DFT results

At the HSE06+D3 level, ZnSe in R-3m shows an electron effective mass m* of 0.19 m_e. In the lab, ZnSe (F-43m) shows an electron mass of 0.14 m_e (298 K).

According to MS2, SrCaNI in P-6m2 has a calculated largest gap near E_F of 2.351 eV and a calculated electronic gap between occupied and empty levels of 2.351 eV.

According to r²SCAN+SOC, the point defect Al(Ca)^{×} (12-fold site) in Ca3Ga4Al2 in C2/m (supercell of 27 atoms) has a density of states within about 0.4 eV of the Fermi energy of 0.364 states/eV per atom.

At the DFT-HSE06 level, a neutral Cu-on-B antisite defect in B2CuO6Sn in P-1 (30-atom supercell, referenced to the pure elements) (remark: doubtful: it includes the strain energy of another functional's geometry) shows an energy of formation of 7.72 eV.

At the DFT (LDA) level, a 2D slab of Zr2Sn3S5Se5 in Cm (1-layer-thick film) (remark: doubtful: it includes the strain energy of another functional's geometry) shows a ΔE_f of -0.75 eV/atom.

According to DFT (LDA), YSc2Sb3(100) in I4/mmm (film 4.2 angstroms in thickness) has an IP of 4.52 eV.

According to DFT-PBEsol, the point defect Cu(Pt) in PtPd6Ag in P4/mmm (on 1 of 4 sublattice sites) has a lattice parameter a of 3.890 Å, a length of lattice vector c of 7.790 Å, an average bond length at the dopant site (12 nearest neighbors) of 2.715 Å and a relative variation of the volume per atom of -0.614 %.

At the r²SCAN+D3(BJ)+SOC level, YSc2N(11-20) in R-3m (film 9.7 angstroms in thickness) shows a density of states within about 0.2 eV of the Fermi energy of 1.002 states/eV per atom.

According to DFT-PBEsol, SrRh2B2(010) in Fddd (film 4.7 angstroms in thickness) has a vacuum work function of 3.84 eV.

At the DFT-PBEsol level, monoclinic Ni3Se4(001) (film 15.8 angstroms in thickness) shows a surface energy σ of 1.04 J/m^2.

According to PET-OMat-S (machine-learned potential), ThTlAuSeS2 in Cmcm has a polycrystalline transverse sound velocity of 1.091 km s⁻¹ and a Debye characteristic temperature from elastic data of 119.5 K.

According to DFT-r2SCAN, the point defect S(P) (site 5 of 7) in In7GaP7As in Pm (on 1 of 14 sublattice sites) has a lattice parameter a of 7.173 Å, a unit-cell edge length b of 4.199 Å, a length of lattice vector c of 13.55 Å, an average bond length at the dopant site (4 nearest neighbors) of 2.633 Å and a relative variation of the volume per atom of 0.575 %.

At the DFT-PBEsol level, the point defect Bi(Sn) (site 2 of 2) in Sr9Sn3O2 in P-3m1 (on 1 of 6 sublattice sites) shows an energy of substitution of -0.14 eV.

According to DFT-PBEsol, Ti3Hf2C2N3 in C2 has a density of states within about 0.4 eV of the Fermi energy of 0.338 states/eV per atom.

At the DFT-HSE06 level, a (001) surface slab of La2Au4Ag3 (slab thickness of about 7 Å, surface indexed in the ordered cell) shows a calculated E_gap of 0.00 eV.

According to MACE-MPA-0 (machine-learned potential), a neutral Zr-on-Ti antisite in ZrTiAs2Te2 in Imm2 (30-atom cell, from the pure elements) has an energy of formation of -0.46 eV.

At the vdW-DF-cx level, the (100) surface of Ca6GaAl in I4/mmm (10.5 Å film) shows a density of states within about 0.2 eV of the Fermi energy of 0.812 states/eV per atom.

According to r²SCAN+rVV10, the point defect Ag(Cu) (next to 8 Al and 2 Ru) in RuIrCu2Al8 in P422 (on 1 of 8 sublattice sites) has a density of states within about 0.4 eV of the Fermi energy of 0.408 states/eV per atom.

At the DFT-r2SCAN level, Cu2ZnGa2Se2S3 in Cm shows a calculated E_gap of 0.55 eV.

At the PBEsol+DMFT level, RuCo2Ag(11-20) in P3m1 (film 5.3 angstroms in thickness) shows a largest lasting magnetic moment of any d shell in the paramagnetic regime of 1.556 μB, a maximum equal-time d-shell moment of 1.847 μB and a quasiparticle mass renormalization of 3.399.

According to DFT-r2SCAN, the point defect Na(Ba) (site 2 of 2) in Ba3HfSn2O9 in P-3m1 (on 1 of 9 sublattice sites) has a calculated largest gap near E_F of 3.356 eV and a calculated electronic gap between occupied and empty levels of 0.000 eV.

According to DFT-r2SCAN, the point defect Sn(Ge) in MgYGe in I4/mmm (on 1 of 10 sublattice sites) has an energy of substitution of 0.38 eV.

According to DFT-PBEsol, the point defect Ga(Pt) (next to 2 Mo, 6 Ni and 4 Pt) in MoPt6Ni5 in Cmmm (on 1 of 18 sublattice sites) (remark: doubtful) has a net spin magnetisation per cell of 4.58 μB.

At the optB86b-vdW+U level, Mn substituting for Hf in 1T-HfS2 in P-3m1 (1 in 9) shows a calculated largest gap near E_F of 0.303 eV and a calculated electronic gap between occupied and empty levels of 0.303 eV. Experiment gives undoped HfS2 (1T octahedral layered, P-3m1) a band gap of 1.96 eV.